According to revPBE, the (100) surface of IrCoNiSi6 [I4mm] (3.9 Å film) has a vacuum work function of 4.3 eV.
According to PET-OMat-S (machine-learned potential), neutral V(Te) (next to 1 Cd and 3 Mg) in ordered Mg₀.₅Cd₀.₅Te [R3m, no. 160] (28-atom host supercell, chemical potentials taken from the elemental phases) has a defect formation energy of 3.0 eV.
According to DFT (PBE), a neutral Si vacancy (site 2 of 2) in Si3GeO8 [C2] (24-atom cell) has an average outward breathing displacement of the defect's nearest neighbours of -0.165 angstrom and a maximum change in position of a host atom of 0.508 angstrom.
According to SevenNet-l3i5 (machine-learned potential), ordered In₀.₅Al₀.₅P₀.₅Sb₀.₂₅As₀.₂₅ [Pm, no. 6] has a volume of 27 Å^3/atom.
At the PBE+D3(BJ) level, P substituting for Se in HfZrS3Se [P3m1] (1 in 4) (remark: doubtful) shows a net magnetic moment of the simulation cell (spin only) of 0.313 μB and a largest single-site spin moment (m_max) of 0.048 μB.
According to DFT (PBE), neutral Nᵢ in ordered Ga₀.₅Al₀.₅N [C222, no. 21] (in-plane biaxial strain of -1.5%, (110) orientation (pseudocubic {100}), 32-atom simulation cell) has a computed maximum bandgap in the neighbourhood of the Fermi energy of 1.325 eV and a computed gap between the highest occupied and lowest unoccupied levels of 0.359 eV.
At the DFT (PBE) level, Te(As) (next to 4 In) in ordered In₀.₆Ga₀.₄As [I4̄m2, no. 119] (doped with 20% tellurium) shows an a-axis lattice constant of 4.355 angstrom, a unit-cell edge length c of 31.23 angstrom, an average of the 4 shortest interatomic distances from the doping site of 2.945 angstrom and a change in average atomic volume of 8.785 %.
Experimentally, Na2Li2B2O5 (Cmcm) has a volume of 10.07 Å³/atom (296 K, diffraction). At the MACE-MPA-0 (machine-learned potential) level, Na₂Li₂B₂O₅ [P1, no. 1] shows a volume of 11 Å^3/atom.
At the PBE+D3 level, neutral Cd(Zn) in ordered Cd₀.₅Mg₀.₂₅Zn₀.₂₅S₀.₇₅Te₀.₂₅ [Pm, no. 6] (32-atom host supercell) shows a computed maximum bandgap in the neighbourhood of the Fermi energy of 1.040 eV and a computed gap between the highest occupied and lowest unoccupied levels of 1.040 eV.
At the DFT (LDA) level, the (010) face of ordered Sb₂Se₁.₅Te₁.₅ [C2/m, no. 12] (4.2 Å thick) (remark: doubtful: it includes the strain energy of another functional's geometry) shows a surface formation energy of 0.3 J/m^2.
According to DFT (r2SCAN), the (010) face of W₃Re [Immm, no. 71] (8.9 Å thick) has a vacuum work function of 5.0 eV.
At the MACE-MPA-0 (machine-learned potential) level, Hf₄AlNbC₆ [C2, no. 5] shows a Hill shear modulus of 157.7 GPa, a Hill-averaged Young's modulus of 391.9 GPa, a max. Γ phonon freq. (computed cell) of 688.2 cm⁻¹, an energy of mixing ΔE_mix (reference states: Hf₅NbC₆ and Al₅NbC₆, both in space group C2/m) of 54.24 meV per atom, a polycrystalline Poisson's ratio ν (Hill average) of 0.242 and a v_L (polycrystal) of 6.682 km s⁻¹.
At the DFT (PBEsol) level, the (010) face of PtNiGe₂ [Pmc2₁, no. 26] (11.9 Å thick) shows a mean distance to the closest neighbouring atom of 2.390 angstrom, a geometric slab thickness excluding atomic radii of 10.47 angstrom and a minimum distance between any two atoms of 2.360 angstrom.
At the DFT (PBE) level, the (010) face of ordered ZnS₀.₄Se₀.₂Te₀.₄ [Imm2, no. 44] (8.2 Å thick) shows a mean distance to the closest neighbouring atom of 2.434 angstrom, a geometric slab thickness excluding atomic radii of 7.076 angstrom and a minimum distance between any two atoms of 2.295 angstrom.
According to DFT (PBE), B substituting for C in C [Ia-3] (1 in 32) (remark: doubtful: it includes the strain energy of another functional's geometry) has a substitution energy E_sub of 1.3 eV.
According to DFT (PBEsol), the (010) face of InSc₂N₃ [Immm, no. 71] (4.5 Å thick) has an electron affinity (EA) of 2.8 eV.
At the PET-OMat-S (machine-learned potential) level, the (100) face of ordered Ga₀.₂Al₀.₈P [I4̄, no. 82] (4.3 Å thick) shows a surface formation energy of 1.1 J/m^2.
As measured, SiC (phase not stated) has a work function of 4.4 eV. At the PBE+D3 level, the (001) face of B1 silicon carbide (16.2 Å thick) shows a vacuum work function of 4.5 eV.
According to optB88-vdW, a nanosheet of HfPtS₂Se₂ [Pm, no. 6] (1 ML) has a heat of formation of -0.9 eV atom⁻¹.
At the DFT (r2SCAN) level, the (110) face of tetragonal chromium monoboride [I4₁/amd, no. 141] (6.1 Å thick) shows a surface formation energy of 3.0 J/m^2.
According to HSE06@PBE, ordered Cd₀.₅Mg₀.₁₂₅Zn₀.₃₇₅Se₀.₃₇₅Te₀.₆₂₅ [Pm, no. 6] has a computed E_g of 1.4 eV.
According to DFT (r2SCAN), a (112̄0) slab of AgAl₃ (ca. 10 Å thick, outermost silver exchanged for mercury) has an electronic density of states near the Fermi level (within about 0.2 eV) of 0.411 states/eV per atom.
At the DFT (LDA) level, 1T-platinum diselenide shows an electronic density of states near the Fermi level (within about 0.2 eV) of 0.256 states/eV per atom.
According to rVV10, Nb(Mo) in TaMoSe₃Te [P3m1, no. 156] (1 of 4 replaced) has an a-axis lattice constant of 3.510 angstrom, a unit-cell edge length c of 13.26 angstrom, an average of the 6 shortest interatomic distances from the doping site of 2.708 angstrom and a change in average atomic volume of 0.930 %.